Calculated properties

According to r2SCAN+rVV10, GeSiCSn (Pmn2$_{1}$) (+2% uniaxial strain along [001]) has a calculated lowest direct bandgap of 0.428 eV.
According to rev-vdW-DF2, WAsBr (P$\bar{6}$m2) has an electronic density of states near the Fermi level (within about 0.2 eV) of 0.762 states/eV per atom.
According to PBE, ZrV$_{3}$O$_{8}$ (C2/m) (-3% uniaxial strain along [010], other dimensions held) has a calculated band gap E$_{g}$ of 0.00 eV.
When In0.5Ga0.5P (alloy, F-43m) at ambient pressure is measured, the highest zone-centre phonon is 372 cm⁻¹ (infrared transmission). According to PBEsol, CuPt-type In$_{0.5}$Ga$_{0.5}$P (at 0.5 GPa) (remark: without LO-TO splitting) has a highest optical phonon frequency at Γ of 355 cm^-1.
According to PBEsol, LiNiO$_{2}$ (P4/mmm) (-0.75% biaxial strain in the (110) plane) has a volume of 7.6 Å^3/atom.
At the PBE+D3(BJ) level, ScIn$_{2}$P$_{2}$Sb (P$\bar{6}$m2) shows a volume of 28.9 Å^3/atom.
According to PBEsol, Hf4CN3 (Cmmm) (+0.75% uniaxial strain along [010]) has a volume of 11.6 Å^3/atom.
At the PBEsol level, GaAl$_{2}$PAs$_{2}$ (P3m1) (-0.5% uniaxial strain along [0001]) shows a static ε$_{r}$ of 12.3.
According to PBEsol, InBN$_{2}$ (P3m1) has a volume of 10.4 Å^3/atom.
At the PBE level, a sheet of GeSe2 (on the lattice of GeS2) shows an E$_{vac}$ − E$_{CBM}$ of 3.89 eV.
Measurements on BP (F-43m) find a smallest direct gap of 4.25 eV (film, photo- and electroreflectance). At the r2SCAN level, wurtzite BP (P6$_{3}$mc) (+0.5% biaxial strain in the (0001) plane) shows a calculated lowest direct bandgap of 2.907 eV.
At the PW91 level, BaReSbBi (I4/mmm) shows a volume of 29.6 Å^3/atom.